Crystal	Space group	Case	Functional	Remark	Volume [Å³/atom]	observed
Mo5WTa2	I4/mmm, No. 139	-	MS-PBEl	-	16	-
NiPt3Te4	Fmmm	-	r²SCAN	-	26	-
Au5Ag3Ti4	I4mm, No. 107	I4mm-ordered, unlike-pair fraction 40%	PBEsol	-	17	-
Ne	Fm-3m, No. 225	-	r²SCAN+D3(BJ)	-	17	-
SiO2	Ama2	-	r²SCAN	-	15	SiO2 (P3121): volume = 12.58 Å³/atom (diffraction)
CrS	P63/mmc, No. 194	-	r²SCAN	not the ground state; doubtful	17	volume = 14.81 Å³/atom (diffraction)
Cd3Be5Te8	R3m	-	r²SCAN	-	27	-
PdPt3Se8	R-3m, No. 166	-	r²SCAN+D3(BJ)	-	22	-
W4SeTe7	Pm	-	r²SCAN+rVV10	-	25	-
AlCuOTe	P4/nmm, No. 129	-	SevenNet-l3i5 (machine-learned potential)	-	15	-
Al3Ni	Pmmm, No. 47	ε_biax = -0.8% in the (010) plane	PET-OMAD-S (machine-learned potential)	-	14	-
Al2AgCuTe4	C2, No. 5	-	LDA	-	28	-
HfZr3TiO10	R3m	-	SevenNet-0 (machine-learned potential)	-	11	-
GaIn4CuO8	F-43m, No. 216	-	MACE-MPA-0 (machine-learned potential)	-	13	-
C20H8S2	P21/c	-	r²SCAN+D3(BJ)-ATM	-	11	volume = 10.75 Å³/atom (173 K, diffraction)
Co5Hf	F-43m, No. 216	-	optB86b-vdW	-	12	-
MnLiSb	P4/nmm, No. 129	-	r²SCAN	not the ground state; doubtful	23	-
H6SeSBr2	R3m, No. 160	ε_biax = +0.5% in the (0001) plane	HSE06+D3	-	16	-
Cd3HgSeTe3	Cm, No. 8	-	r²SCAN	-	34	-
CuGa2PS2	I-4m2	+1.5% uniaxial strain along [001]	TM	-	19	-
Ni2Ag2Sn3	Amm2	-	r²SCAN	-	19	-
Ni2Fe2Mn3	Imm2, No. 44	under 15 GPa pressure	PET-OMat-S (machine-learned potential)	-	10	-
MoTa2Ge2Si4	C2, No. 5	under 6 GPa pressure	PET-OMat-S (machine-learned potential)	-	14	-
Pt2Al3	P-3m1	-	MEAM (force field)	-	16	-
ZnPt2Ca2	Immm, No. 71	-	rev-vdW-DF2	-	21	-
GeS2	P42/nmc, No. 137	-	PET-MAD-S 1.6+D3(BJ) (machine-learned potential)	-	22	GeS2 (I-42d): volume = 22.88 Å³/atom (diffraction)
zincblende MgTe	-	-	SevenNet-0 (machine-learned potential)	-	35	MgTe (P63mc): volume = 33.00 Å³/atom (diffraction)
Sc8Sn4TeSe3	R-3m	-	PET-OMat-S (machine-learned potential)	-	24	-
WAs	Cmcm, No. 63	ε_biax = +1.5% in the (001) plane	PET-OMAD-S (machine-learned potential)	-	16	-
MgCdSe2	P-3m1	-	PBEsol	-	21	-
PtNi4Zn	Cmmm	no spin	PBEsol	-	12	-
Ag3BiO6	Cmmm	-	BEEF-vdW	-	14	-